ordered Ge0.5625Si0.4375 [No. 6], biaxially strained by +2.4% in the (100) plane by PBEsol → volume 22.4 Å³ per atom
Ba3C [No. 193], biaxially strained by +0.5% in the (0001) plane by PBE → density of states within about 0.2 eV of the Fermi level 0.944 states/eV per atom
SbInSe2Te [No. 160] by HSE03 (remark: doubtful: the step to a band edge, which was taken from another method's bands, may not hold here) → calculated smallest direct gap 0.479 eV
V2LiNaO6 [No. 15], biaxially strained by -1% in the (001) plane by PET-OMat-S (machine-learned potential) → volume 14.2 Å³ per atom; vs measured: unstrained V2LiNaO6 (C2/c): volume = 13.27 Å³/atom (diffraction)
Hf2ZrSe6 [P-3m1], +0.8% biaxial strain in the (0001) plane by SevenNet-0+D3(BJ) (machine-learned potential) → energy relative to the unstrained cell 1.105 meV/atom, mean in-plane stress, positive in tension 0.917 GPa
SnZr2GeO8 [No. 35] by TPSS → calculated smallest direct gap 2.705 eV
Hf2Sr2O5Te [No. 97], pressurized to 6 GPa by rev-vdW-DF2 → calculated band gap 1.78 eV
MgGeO3 [No. 12], in the MgSiO3 lattice by PBE0 → calculated smallest direct gap 5.672 eV; vs measured: unstrained MgGeO3 (Pbca): optical gap = 5.68 eV (polycrystal, 295 K, diffuse reflectance)
GeSe, ultrathin sheet, uniaxial Δa/a0 = +3%, with a the shortest lattice vector by GLLB-SC (remark: doubtful: the k-points may have missed a band edge, or a crossing of bands) → calculated band gap 1.48 eV
W2Mo2Se7Te [P3m1] by LDA → hole mass (harmonic mean over directions) 1.325 m_e
Al2PtRh [No. 12], in the RhCuAl2 lattice by PBEsol → density of states within about 0.2 eV of the Fermi level 0.524 states/eV per atom, mean Fermi velocity 5.610 10⁵ m/s
AlInCu2O4 [No. 164], biaxially strained by -2% in the (10-10) plane by PET-OMAD-S+D3(BJ) (machine-learned potential) (remark: without LO-TO splitting) → highest zone-center phonon 806 cm⁻¹
plattnerite (PbO2), uniaxially strained by +0.8% along [110] by PBE → energy relative to the unstrained cell 0.487 meV/atom, uniaxial stress, positive in tension 1.371 GPa
ScN [No. 194] by r²SCAN → calculated smallest direct gap 1.560 eV; vs measured: ScN (rock-salt, Fm-3m): smallest direct gap = 2.1 eV
ordered In0.5Sc0.5N [No. 156], P3m1 ordering, 50% unlike pairs by LDA → volume 14.3 Å³ per atom
Bi2ScLaO6 [No. 146] by r²SCAN+rVV10 → electron effective mass 0.92 electron masses
Fe2Th [No. 227], FM by WC → calculated band gap 0.00 eV
α-NiS [P63/mmc], +2% biaxial strain in the (0001) plane, other dimensions held by RPBE (remark: without LO-TO splitting) → highest zone-center phonon 268 cm⁻¹; vs measured: unstrained NiS (R3m): highest zone-centre phonon = 370 cm⁻¹ (Raman)
Zr2PbSnO6 [No. 25] by HSE06@PBE → calculated smallest direct gap 2.726 eV
NbP [No. 109] by AM05 → volume 15.5 Å³ per atom
CoPt2Ni [R-3m] by EAM (force field) → shear modulus (Hill average) 62.58 GPa, Young's modulus (Hill average) 171.6 GPa, elastic constant C11 326.6 GPa, elastic constant C12 185.0 GPa, elastic constant C13 162.5 GPa, elastic constant C33 325.8 GPa
tetragonal SnSrO3 [No. 140] by PBEsol → lattice constant a 5.669 Å, lattice constant c 8.254 Å, density 6.367 g/cm³, mean distance to the nearest neighbour 2.162 Å, shortest distance from O to its first shell of neighbours 2.056 Å, longest distance from O to its first shell of neighbours 2.064 Å; vs measured: SnSrO3 (perovskite, Pnma): density = 6.434 g/cm³ (from unit-cell volume)
ZrSiC2 [No. 160] by PET-MAD-S 1.6 (machine-learned potential) → volume 13.4 Å³ per atom
face-centered cubic Au by WC → density of states within about 0.2 eV of the Fermi level 0.295 states/eV per atom, mean Fermi velocity 13.11 10⁵ m/s